Calculated properties

## rock-salt magnesium sulfide (#225), +1.5% biaxial strain in the (111) plane
GGA-PBE results
CBM effective mass: 0.35 m0

## Cd2ZnS2Se (I-4m2), -1% biaxial strain in the (001) plane
DFT-LDA results
E_strained − E_unstrained: 0.863 meV/atom
direction-averaged in-plane stress σ_ip (positive for tension): -0.595 GPa

## ordered Zr0.5Ti0.5O2 (#119)
CHGNet 0.3.0 (machine-learned potential) results
remark: without LO-TO splitting
maximum zone-center phonon frequency (no LO-TO splitting): 596 cm-1
experiment: Zr0.5Ti0.5O2 (zirconium titanate, Zr/Ti disordered, Pbcn): highest zone-centre phonon 790 cm⁻¹ (powder, Raman spectroscopy)

## gallium niobate (#12), +0.75% biaxial strain in the (010) plane
PET-OMat-S (machine-learned potential) results
V/N: 13 Å³/atom
experiment: unstrained GaNbO4 (C2): volume 12.59 Å³/atom (diffraction)

## ordered Cd0.5Mg0.5S0.5Se0.5 (#25)
r²SCAN results
V/N: 26 Å³/atom

## ordered Ta0.5Nb0.5C (#174), +1.5% uniaxial strain along [0001]
GGA-PBE results
V/N: 12 Å³/atom

## MgTiO3 (Pm-3m)
WC results
remark: without LO-TO splitting
maximum zone-center phonon frequency (no LO-TO splitting): 641 cm-1
experiment: MgTiO3 (R-3): highest zone-centre phonon 714 cm⁻¹ (powder, 293 K, Raman spectroscopy)

## Ir2NbHfO8 (#12), +2% uniaxial strain along [001]
SCAN results
density of states within about 0.4 eV of the Fermi energy: 0.273 states/eV per atom

## ordered Hf0.5Zr0.5GeO4 (#12), +1.5% uniaxial strain along [010]
GGA-PBE results
length of lattice vector a: 9.365 Å
length of lattice vector b: 6.256 Å
length of lattice vector c: 4.683 Å
D_calc: 6.575 g/cc
⟨d_NN⟩: 1.963 Å
minimum first-shell coordination distance d_min of Hf: 2.063 Å

## ordered In0.75Ga0.25Te (#121)
GGA-PBEsol results
remark: without LO-TO splitting
maximum zone-center phonon frequency (no LO-TO splitting): 203 cm-1

## PtZrSi2 (#26), +2% uniaxial strain along [010]
GGA-PBEsol results
length of lattice vector a: 3.018 Å
length of lattice vector b: 7.058 Å
length of lattice vector c: 6.099 Å
D_calc: 8.756 g/cc
⟨d_NN⟩: 2.553 Å
minimum first-shell coordination distance d_min of Si: 2.451 Å

## MgZnO2 (P-4m2), +1% biaxial strain in the (001) plane, other dimensions held
GGA-PBE results
E_strained − E_unstrained: 1.792 meV/atom
direction-averaged in-plane stress σ_ip (positive for tension): 2.522 GPa

## hafnium silicate (#119)
SevenNet-0 (machine-learned potential) results
remark: without LO-TO splitting
maximum zone-center phonon frequency (no LO-TO splitting): 757 cm-1
experiment: HfSiO4 (I41/amd): highest zone-centre phonon 1022 cm⁻¹ (powder, Raman spectroscopy)

## TaScBa2O6 (#25), -3% biaxial strain in the (010) plane
GGA-PBE results
CBM effective mass: 0.43 m0

## Cs2FBr (R-3m)
vdW-DF-cx results
V/N: 35 Å³/atom

## DyPtBi (F-43m), +2.4% biaxial strain in the (001) plane
GGA-PBEsol results
density of states within about 0.2 eV of the Fermi energy: 2.879 states/eV per atom
⟨v_F⟩: 0.530 10⁵ m/s
spin polarisation in the vicinity of the Fermi level: -92.89 %
largest atomic spin magnetic moment: 4.688 μB
E_strained − E_unstrained: 7.352 meV/atom
direction-averaged in-plane stress σ_ip (positive for tension): 3.364 GPa

## Pt3Hf2Se10 (#164)
DFT-LDA results
calculated bandgap energy: 0.0 eV

## ordered Sn0.0625Ge0.9375 (#156)
r²SCAN results
enthalpy of formation: 0.0 eV per atom

## Mo2WC3 (#187), +1% uniaxial strain along [1-100]
GGA-PBEsol results
V/N: 10 Å³/atom

## MoReS2Se2 (P-6m2), -1.6% biaxial strain in the (0001) plane
PBE+D3(BJ) results
density of states within about 0.2 eV of the Fermi energy: 0.311 states/eV per atom
E_strained − E_unstrained: 5.902 meV/atom
direction-averaged in-plane stress σ_ip (positive for tension): -3.605 GPa

## ScSbSeTe2 (#8)
PBE+D3(BJ) results
calculated minimum direct band gap: 0.203 eV

## orthorhombic BaI2 (Pnma), +2.25% uniaxial strain along [100]
GGA-PBE results
minimum optical phonon frequency ω_min at the Γ point (imaginary modes negative): 15.43 cm-1
direction-averaged optical dielectric constant: 4.199

## wurtzite GaN (P63mc)
GGA-PBE results
static dielectric constant ε_0: 11
experiment: static permittivity 9 (hexagonal, 298 K)

## Al2Ga4P5As (#25)
PET-OMAD-S (machine-learned potential) results
V/N: 21 Å³/atom

## ordered Sn0.5Si1.5GeC (#6), +1.2% shear strain between [001] and [010]
GGA-PBEsol results
E_strained − E_unstrained: 0.369 meV/atom
tangential stress: 0.643 GPa

## ordered In0.75Al0.125Ga0.125S (#38), -2.4% biaxial strain in the (010) plane
r²SCAN results
V/N: 25 Å³/atom

## Al7CoW4 (#44)
EAM (force field) results
remark: doubtful: it relaxed to a cell whose proportions differ from the given one's by over 8%
VRH shear modulus G: 26.99 GPa
isotropic Young's modulus in the Voigt–Reuss–Hill (VRH) scheme: 73.69 GPa

## ordered MoS0.5Se1.5 (#187), +1.5% biaxial strain in the (0001) plane
GFN1-xTB (tight binding) results
remark: doubtful: it relaxed to a cell whose proportions differ from the given one's by over 8%
E_strained − E_unstrained: 4.309 meV/atom
direction-averaged in-plane stress σ_ip (positive for tension): 2.286 GPa

## VWSe2Te2 (#187), spins ferromagnetic
LDA+U results
largest atomic spin magnetic moment: 1.373 μB

## ordered Zr0.5Ti0.5S2 (#115), at 12 GPa
DFT-LDA results
relative volume change: -8.799 %

## Hf5CN4 (R-3m)
MACE-MPA-0 (machine-learned potential) results
enthalpy of formation: -1.7 eV per atom

## CuCoW8Si2 (#89)
SevenNet-0 (machine-learned potential) results
VRH shear modulus G: 64.02 GPa
isotropic Young's modulus in the Voigt–Reuss–Hill (VRH) scheme: 179.2 GPa
elastic stiffness constant C11: 398.2 GPa
elastic stiffness constant C12: 305.4 GPa
elastic stiffness constant C13: 237.9 GPa
elastic stiffness constant C33: 344.6 GPa